Simulation summary

| compound | space group | case | experiment | theory | remark | volume per atom [A^3/atom] |
|---|---|---|---|---|---|---|
| ZnSnF6 | R-3 | - | volume = 13.55 Å³/atom (diffraction) | AM05 | doubtful: it relaxed to a cell whose proportions differ from the given one's by over 8% | 12.8 |
| SrMg2Sn2 intermetallic | I4/mmm | [110] axis strained uniaxially by -1.2% | - | DFT-HSE06 | - | 28.1 |